DFT results

formula	symmetry	case	functional	result	measured
Mn2Bi2Se5	No. 164	-	HSE06	computed band gap 1.55 eV	-
PtIrPrB	No. 153	spin polarisation off	PBE	formation enthalpy -0.74 eV/atom	-
VCrF5	No. 15	-	r2SCAN+U+rVV10	maximum local moment m_max 2.37 μB; saturation magnetisation μ_0M_s 0.00 T; energetic preference for ferromagnetism over the lowest-lying alternative ordering -11 meV per magnetic atom	saturation moment per atom = 0.123 μB
AlScCoO4	No. 74	-	r2SCAN+U	ρ 4.32 g/cc; ΔE vs. competing phases 64 meV/atom	-
Fe2NaF6	No. 7	-	r2SCAN+U	V/N 12.8 A^3/atom	-
BeLiN	No. 14	-	r²SCAN	bulk modulus K 100 GPa	-
Sr2HgF6	Immm	-	r²SCAN	V/N 15.5 A^3/atom	-
CuKSe	No. 194	-	vdW-DF3-opt2	computed band gap 0.20 eV	-
FeYO3	No. 194	-	r2SCAN+U	maximum local moment m_max 3.87 μB; saturation magnetisation μ_0M_s 0.00 T; energetic preference for ferromagnetism over the lowest-lying alternative ordering -147 meV per magnetic atom	FeYO3 (Pnma): saturation magnetisation = 0.0105 T (orthoferrite, weak net moment)
AlFe2Y3Si2	No. 63	double counting: fixed, kelvin: 600	PBEsol+DMFT at 600 K with a fixed double counting, paramagnetic	charge gap of the paramagnetic DMFT solution 0.0 eV; mass enhancement m*/m from DFT+DMFT 1.6; Sommerfeld coefficient γ per formula unit from DMFT 27.8 mJ/(mol K²); largest screened local moment along one axis from paramagnetic DMFT 1.0 μB; largest instantaneous local magnetic moment along one axis from DMFT 2.02 μB	-
Lu2MnCrO7	Imma	-	r2SCAN+U	maximum local moment m_max 2.72 μB; saturation magnetisation μ_0M_s 0.49 T; energetic preference for ferromagnetism over the lowest-lying alternative ordering 11 meV per magnetic atom	-
Fe5LiO8	No. 160	-	HSE06	V/N 10.4 A^3/atom	Fe5LiO8 (P4332): volume = 10.28 Å³/atom (diffraction)
CrMoAt6	No. 146	-	r2SCAN+rVV10	maximum local moment m_max 3.29 μB; saturation magnetisation μ_0M_s 0.23 T; energetic preference for ferromagnetism over the lowest-lying alternative ordering 8 meV per magnetic atom	-
NiCo2O2(BO3)	Pbam	-	r2SCAN+U	ρ 5.44 g/cc; ΔE vs. competing phases 24 meV/atom	-
CoFeO2	C2/m	-	PBE+U	ρ 5.89 g/cc	-
Cu3BrCl2	No. 36	-	r2SCAN+rVV10	modulus of rigidity 10 GPa; E 27 GPa	-